DFT results

| Crystal | Space group | Case | Functional | Result | observed |
|---|---|---|---|---|---|
| cubic Al2PdRh | Fm-3m, No. 225 | - | GGA-PBEsol | volume 13.6 Å³ per atom | - |
| triclinic VHgO3 | P-1, No. 2 | - | HSEsol | volume 14.1 Å³ per atom | - |
| Sc6Zr2N7 | Fm-3m | - | r²SCAN | density 4.93 g/cm³; energy above competing phases 25 meV/atom; cohesive energy 6.61 eV/atom; states at Fermi level 0.24 per eV per atom | - |
| tetragonal SnTiO3 | I4, No. 79 | - | r²SCAN | magnetic moment 0.00 μB per atom | - |
| rhombohedral Zr2N | R-3m, No. 166 | (10-17) face | r²SCAN+rVV10 | work function 3.46 eV | - |
| hafnon (HfSiO4) | - | temperature: 300 | r²SCAN | lattice thermal conductivity in its best direction at 300 K by the Boltzmann equation in r2SCAN 22.22 W/(m K); mean lattice thermal conductivity with one isotope of each element at 300 K by the Boltzmann equation in r2SCAN 20.45 W/(m K); share of the heat-carrying phonons' scattering that is by four-phonon collisions at 300 K by the Boltzmann equation in r2SCAN 3.2 %; free path beyond which half of the heat is carried at 300 K by the Boltzmann equation in r2SCAN 88.7 nm; lattice thermal conductivity along a at 300 K by the Boltzmann equation in r2SCAN 19.36 W/(m K); lattice thermal conductivity along b at 300 K by the Boltzmann equation in r2SCAN 19.36 W/(m K) | thermal conductivity 11 W/(m K) (polycrystal, 295 K) |
| tetragonal Sn5CuIr4WSc4Li5 | I-4, No. 82 | - | r²SCANh | electronic permittivity 17.06; lowest optical vibration at Γ 94 cm⁻¹; highest vibration at Γ, with the longitudinal shift 422 cm⁻¹ | - |
| Tc4GeSi | P4/mmm | (103) surface | GGA-PBEsol | work function 4.90 eV | - |
| hexagonal GaCdNi3Ge | P-6m2, No. 187 | spin-orbit: if heavy | phonons alone in r²SCAN, at 300 K | phonon-limited resistivity at 300 K in r2SCAN, with any correction for spin-orbit coupling 13.35 μΩ cm; mean free path of electrons at 300 K in r2SCAN, with any correction for spin-orbit coupling 8.1 nm | - |
| trigonal Zr11N12 | P-3m1, No. 164 | spin-orbit: if heavy | r²SCAN | logarithmic mean energy of the phonons that couple in r2SCAN, with any correction for spin-orbit coupling 31.2 meV; London penetration depth without defects in r2SCAN, with any correction for spin-orbit coupling 49 nm; coherence length without defects in r2SCAN, with any correction for spin-orbit coupling 60 nm; spread of the superconducting gap over the Fermi surface in r2SCAN, with any correction for spin-orbit coupling 29 %; product of λ and the phonons' mean square energy in r2SCAN, with any correction for spin-orbit coupling 1134 meV² | - |
| Rb2PbF6 | P-3m1 | - | r²SCAN0 | electronic permittivity 2.13; lowest optical vibration at Γ 37 cm⁻¹; highest vibration at Γ, with the longitudinal shift 549 cm⁻¹ | - |
| triclinic Cs6Lu8O18 | P-1, No. 2 | - | r²SCAN | magnetic moment 0.00 μB per atom | - |